{"compound": "marcasite-type OsAs₂", "method": "r2SCANh", "average volume per atom [A^3/atom]": 16.9, "experiment": "volume 16.66 Å³/atom (298 K, diffraction)"}
{"compound": "In₃Al₃SiS₈", "space_group": "P222", "method": "DFT (PBEsol)", "enthalpy of formation [eV atom⁻¹]": -0.79}
{"compound": "As₂O₃", "space_group": "Pna2₁", "method": "DFT (r2SCAN)", "enthalpy of formation [eV atom⁻¹]": -1.26, "experiment": "As2O3 (phase not stated): formation enthalpy -655.7 kJ/mol"}
{"compound": "Ta₈Au", "space_group": "I4/mmm", "system": "spin polarization neglected", "method": "DFT (r2SCAN)", "mass per unit volume [g/cm^3]": 16.99, "cohesive energy of the solid [eV atom⁻¹]": 7.46, "density of states at the Fermi level [per eV per atom]": 0.688}